Fe2AsCl, Te substituting for Cl in a sheet, 11.1% Te; PBEsol; average DOS within approximately ±0.4 eV of the Fermi level 0.589 states/eV per atom; spin polarization near the Fermi level 13.24 %; total magnetic moment per cell 40.21 μ_B; maximum local spin moment 2.329 μ_B
pyrite-type MgTe₂(111), t_film = 8.2 Å; revPBE+D3(BJ); work function 4.7 eV
CuCoSi₄ (R3̄m, No. 166); PW91; average DOS within approximately ±0.4 eV of the Fermi level 0.289 states/eV per atom
HfZr3TiN5 (R3m), Mo substituting for Hf, 1 in 4; r2SCAN; unit cell dimension a 3.187 Å; unit cell dimension c 38.89 Å; mean distance between the dopant and its 6 nearest neighbours 2.281 Å; change in average atomic volume -0.637 %
Si₃GeC₂(010) (Cc, No. 9), t_film = 5.0 Å; PBEsol; nearest-neighbor distance averaged over all atoms 1.939 Å; slab thickness between the outermost nuclei 4.831 Å; shortest nearest-neighbor distance 1.809 Å
beta-FeB (Pnma); PBE; volume per atom 8 Å³ per atom [lab value: volume 8.23 Å³/atom (300 K, diffraction)]
Zr2PtZn (P4mm), (110) surface, 9.5 Å film; PBEsol; work function 4.1 eV
TiCrS₄ (Cmmm, No. 65), neutral vacant Cr site, relative to the pure elements, supercell of 24 atoms; PET-OMat-S (machine-learned potential); formation enthalpy 3.8 eV
PrSrBaSbO₆ (F4̄3m, No. 216); PBEsol; average DOS within approximately ±0.4 eV of the Fermi level 0.631 states/eV per atom; spin polarization near the Fermi level 99.16 %; maximum local spin moment 1.795 μ_B
TiGe₂O₆(001) (C2, No. 5), t_film = 17.3 Å; LDA (remark: doubtful: it includes the strain energy of another functional's geometry); surface energy 0.7 J/m²
SnZrBa₂O₆ (Fm3̄m, No. 225), neutral vacant Sn site, 40-atom supercell; r2SCAN (remark: doubtful: the moment doesn't fit the electron count, so bands are partly filled on this k-mesh); total magnetic moment per cell 3.333 μ_B; maximum local spin moment 0.479 μ_B
Bi₂Y₂Se₃Te₃ (Cm, No. 8), atomically thin sheet, 1L; PBE+D3(BJ); ΔHf -0.9 eV atom⁻¹
AgYTe₂ (P4̄2₁m, No. 113); r²SCAN+rVV10 (remark: doubtful: it includes the strain energy of another functional's geometry); ΔHf -1.1 eV atom⁻¹
Al₂NbScSb₂ (Pm, No. 6); PBEsol; average DOS within approximately ±0.4 eV of the Fermi level 0.416 states/eV per atom
Pt3Ni3Ge2Si (Pm); PBEsol; volume per atom 13 Å³ per atom
ilmenite-type TaLiO₃(112̄0), t_film = 5.3 Å; PBE; nearest-neighbor distance averaged over all atoms 1.913 Å; slab thickness between the outermost nuclei 4.478 Å; shortest nearest-neighbor distance 1.828 Å